First-principles data

C$_{12}$H$_{12}$S$_{4}$ (space group No. 14), at 2 GPa; MS0; theoretical band gap E$_{g}$: 1.73 eV
Cs$_{2}$MoF$_{6}$ (space group No. 164); HSE12s; theoretical band gap E$_{g}$: 2.77 eV
Hf$_{3}$Zr$_{3}$GeSi$_{2}$ (space group No. 189); HSE06; theoretical band gap E$_{g}$: 0.00 eV
Cs$_{3}$SeO$_{4}$F (space group No. 140); HSE06; theoretical band gap E$_{g}$: 6.17 eV
D023 MnPd$_{3}$ (space group No. 139), -1% biaxial strain in the (100) plane; PBEsol+DMFT; theoretical band gap E$_{g}$: 0.00 eV
N (space group No. 71), at 3 GPa; HSE06+D3; theoretical band gap E$_{g}$: 8.82 eV [measured: N2 (Pa-3): optical gap = 8.5 eV (film, 6 K, VUV absorption)]
Mn$_{2}$Cu$_{2}$N (space group No. 123); PBEsol+DMFT; theoretical band gap E$_{g}$: 0.00 eV
Ti$_{2}$Si (space group No. 140); r2SCAN; theoretical band gap E$_{g}$: 0.00 eV
Cd$_{2}$HgSSe$_{2}$ (space group No. 36); SCAN0; theoretical band gap E$_{g}$: 1.99 eV
MgTi$_{3}$Ir$_{4}$ (space group No. 166); PBEsol; theoretical band gap E$_{g}$: 0.00 eV
Ta$_{2}$SiC (space group No. 194), on the lattice of Zr2SiC; PBEsol; theoretical band gap E$_{g}$: 0.00 eV
Pt$_{3}$S$_{3}$Se$_{2}$Te (space group No. 156); r²SCAN+D3(BJ); theoretical band gap E$_{g}$: 0.00 eV
Ba$_{3}$NiO$_{4}$ (space group No. 167), +0.5% biaxial strain in the (0001) plane; vdW-DF; theoretical band gap E$_{g}$: 0.58 eV
RbNaZnTe2 (space group C2/c); HSE06; theoretical band gap E$_{g}$: 2.60 eV
TaPtS$_{4}$ (space group No. 10), at 0.5 GPa; rVV10; theoretical band gap E$_{g}$: 0.00 eV
TaNbPdSe$_{6}$ (space group No. 8); HSE06; theoretical band gap E$_{g}$: 0.00 eV
NaTe3 (space group C2/m); PBEsol; theoretical band gap E$_{g}$: 0.00 eV
CrMn$_{3}$Ni$_{2}$ (space group No. 38); SCAN; theoretical band gap E$_{g}$: 0.00 eV
Al$_{3}$NiPt (space group No. 156); GW (G0W0@PBE); theoretical band gap E$_{g}$: 0.00 eV
C$_{13}$H$_{12}$Cl$_{2}$N$_{2}$OZn (space group No. 2); MS0; theoretical band gap E$_{g}$: 2.42 eV
CrTe2 (space group Pnnm), +1% biaxial strain in the (001) plane, other dimensions held; HSE06 (remark: not the ground state); theoretical band gap E$_{g}$: 0.00 eV
CdCu$_{2}$O$_{3}$ (space group No. 65); WC; theoretical band gap E$_{g}$: 0.00 eV
LiPbBr$_{3}$ (space group No. 221); PBEsol; theoretical band gap E$_{g}$: 1.30 eV
orthorhombic BeSiN2 (space group Pna21), -2.4% uniaxial strain along [010]; HSE06@PBE; theoretical band gap E$_{g}$: 6.31 eV